| formula | space group | functional | remark | ΔEf [eV per atom] | measured |
|---|---|---|---|---|---|
| NbIrCuAl | F-43m | PET-OMat-S (machine-learned potential) | - | -0.5 | - |
| Zn2Hg2SSe3 | P3m1, #156 | vdW-DF3-opt1 | - | -0.4 | - |
| ScRhZn3Cd | R3m, #160 | HSE06 hybrid DFT | - | -0.4 | - |
| CsKCa2P2 | P4mm, #99 | DFT (PBEsol) | - | -0.8 | - |
| cubic perovskite BaMoO3 | Pm-3m | DFT (PBEsol) | - | -2.5 | formation enthalpy = -1228 kJ/mol (cubic perovskite, powder, 298.15 K, oxygen bomb calorimetry) |
| In4PAsSb2 | I-4, #82 | r2SCAN meta-GGA | - | -0.3 | - |
| Mo6PtCu | Pm-3, #200 | DFT-LDA | doubtful: it includes the strain energy of another functional's geometry | 0.0 | - |
| ScTlSnBr6 | P312 | r2SCAN meta-GGA | - | -1.5 | - |
| Sc3SiTe2 | Immm, #71 | HSE06 hybrid DFT | - | -1.2 | - |
| TiTaNb | I4mm, #107 | DFT (PBEsol) | - | 0.1 | - |
| SrPt2Zn3 | P6/mmm, #191 | mBEEF | - | -0.6 | - |
| ZrNiSi2 | P4/nmm | OFR2 | doubtful: it includes the strain energy of another functional's geometry | -0.7 | - |
| NaAgZnSiTe4 | I-4, #82 | r2SCAN meta-GGA | - | -0.4 | - |
| Cu3Zn2Al | Cmmm | DFT-LDA | doubtful: it includes the strain energy of another functional's geometry | -0.2 | - |
| Ag2TiCl6 | R-3 | AM05 | - | -1.0 | - |
| Y2RhAuAl4 | Amm2, #38 | HSE06 hybrid DFT | doubtful: it includes the strain energy of another functional's geometry | -0.9 | - |
| Ti2VNi | P4/mmm, #123 | rVV10 | - | -0.2 | - |
| TaW | Pmm2, #25 | rev-vdW-DF2 | doubtful: it includes the strain energy of another functional's geometry | 0.1 | - |
| BeCd3O4 | I-42m | r2SCAN meta-GGA | - | -1.6 | - |
| Pd3Sn2S2 | R-3m, #166 | DFT (PBEsol) | - | -0.5 | - |
| Sr2Ta2O7 | C2/m, #12 | r2SCAN meta-GGA | - | -3.2 | - |
| Ti3Ir2NiZn3 | P-62m, #189 | DFT (PBEsol) | - | -0.5 | - |
| Ba2SeH2 | I4/mmm | DFT-LDA | - | -1.2 | - |
| Li2HgSiS2Se2 | Fmm2, #42 | r²SCAN+SOC | - | -0.9 | - |
| AuInSn | P6_3mc, #186 | r2SCAN meta-GGA | - | -0.1 | - |
| ScBa2TaO6 | Amm2, #38 | DFT (PBEsol) | - | -3.2 | - |
| HfZrSnS6 | Cm, #8 | HSE06+D3(BJ) | - | -1.4 | - |
| KInH2 | Cmcm, #63 | MACE-MPA-0 (machine-learned potential) | - | -0.2 | - |
| Al2GeO | I-42d | DFT (PBEsol) | - | -0.9 | - |
| HfV2B6 | P6/mmm | optB86b-vdW | - | -0.8 | - |
| Li2Cd2PBi | R3m, #160 | TPSS | doubtful: it includes the strain energy of another functional's geometry | -0.3 | - |
| TiIr2In | P4/mmm, #123 | r2SCAN meta-GGA | - | -0.6 | - |